Task: estimate the r2SCAN+D3(BJ) result for a sheet of WMoSe4 (C2/m) (3 layers).
Answer: electron affinity (EA) 3.95 eV

Q: What does PET-MAD-S 1.6 (machine-learned potential) give for orthorhombic MgGeN2 (#33)?
A: The cell volume per atom is 11.8 Å^3/atom.

Q: What does HSE06+D3(BJ)-ATM give for the (11-20) surface of CuPt-ordered InGaSb2 (R3m) (11.4 Å film)?
A: The ionization potential (IP) is 4.86 eV.

Task: estimate the HSE06@PBE result for antifluorite Li2S (Fm-3m).
Answer: calculated band gap 4.32 eV

Task: estimate the GGA-PBE result for CdZn4S4Te (#160).
Answer: frequency of the lowest Γ-point optical mode (negative values denote imaginary frequencies) 31.24 cm^-1

Task: estimate the SevenNet-l3i5 (machine-learned potential) result for RuFeCl6 (#146) (remark: doubtful: it includes the strain energy of another functional's geometry).
Answer: formation energy -0.65 eV/atom

Q: What does HSEsol give for a (100) film of In2NP (around 8 Å in thickness, indices relative to the ordered structure's axes, outermost P exchanged for Sb)?
A: The calculated band gap is 1.68 eV.

Q: What does GGA-PBEsol give for a (100) film of ordered PtGe0.5Si0.5 (thickness ≈ 7 Å, indexed as {110} in the underlying tetragonal cell, Zr substituted for the outermost Ge)?
A: The mean NN distance is 2.474 Å, the z_max − z_min of the atomic positions is 6.135 Å and the nearest-neighbor distance between a substituted site and the rest of the film is 2.531 Å.

Q: What does PET-OMat-S+D3(BJ) (machine-learned potential) give for InGa2N3 (#8)?
A: The formation energy is -0.38 eV/atom.

Q: What does GGA-PBEsol give for a neutral oxygen self-interstitial (O(i)) in MgNiO2 (#166) (28-atom supercell, referenced to the pure elements)?
A: The formation energy E_f is 2.06 eV.

As measured, Ga2Te3 (sphalerite, F-43m) has a band gap of 1.35 eV (298 K).
Q: What does HSE06@PBE give for Ga2Te3 (#9)?
A: The calculated band gap is 1.20 eV.

Task: estimate the HSE06@PBE result for a sheet of GaS (#187) (1 layer thick).
Answer: electron affinity (EA) 3.45 eV

Task: estimate the GGA-PBE result for MnTiSb2 (P-3m1).
Answer: frequency of the lowest Γ-point optical mode (negative values denote imaginary frequencies) 126.9 cm^-1

Q: What does GGA-PBEsol give for a sheet of MoSeTe (remark: doubtful)?
A: The electron affinity (EA) is 3.44 eV.

Q: What does r2SCAN meta-GGA give for a neutral cadmium vacancy (V(Cd)) in CdAlInTe4 (#82) (35-atom supercell) (remark: doubtful: the moment doesn't fit the electron count, so bands are partly filled on this k-mesh)?
A: The total spin magnetic moment of the cell is 1.248 Bohr magnetons and the maximum local spin moment is 0.155 Bohr magnetons.

Task: estimate the AM05 result for a (11-20)-oriented surface of ordered In0.5Ga0.5P (#156) (4.0 Å thick).
Answer: ionization potential (IP) 5.47 eV

When TiO2 (Pbca) is measured, the volume is 10.72 Å³/atom (diffraction).
Task: estimate the Buckingham (force field) result for brookite TiO2 (Pbca).
Answer: cell volume per atom 10.6 Å^3/atom

Q: What does GGA-PBEsol give for a (001)-oriented surface of Al2Si2O7 (#15) (4.4 Å thick)?
A: The electron affinity (EA) is 2.50 eV.

Task: estimate the optB86b-vdW result for ordered PtS0.4Se1.6 (#164).
Answer: D(E) averaged from about 0.4 eV below to about 0.4 eV above E_F 0.243 states/eV per atom

Task: estimate the GGA-PBE result for a (110)-oriented surface of zircon-type LuPO4 (7.2 Å thick).
Answer: electron affinity (EA) 2.91 eV

As measured, ZrO2 (monoclinic, P21/c) has a formation enthalpy of -258.5 kcal/mol, or -3.737 eV/atom (298 K).
Task: estimate the MACE-MPA-0 (machine-learned potential) result for polar orthorhombic ZrO2.
Answer: formation energy -3.51 eV/atom

Q: What does DFT-LDA give for a neutral Ge vacancy (site 10 of 13) in Ge13Si (R3m) (42-atom cell, Ge-rich) (remark: doubtful: it includes the strain energy of another functional's geometry)?
A: The formation energy E_f is 2.47 eV.

Q: What does GGA-PBEsol give for a (100)-oriented surface of HfSiSe (#129) (3.6 Å thick)?
A: The ionization potential (IP) is 4.87 eV.

Task: estimate the rev-vdW-DF2 result for SnBiSbTe4 (R3m).
Answer: elastic modulus C33 41.05 GPa, elastic modulus C44 29.36 GPa and ν_VRH 0.237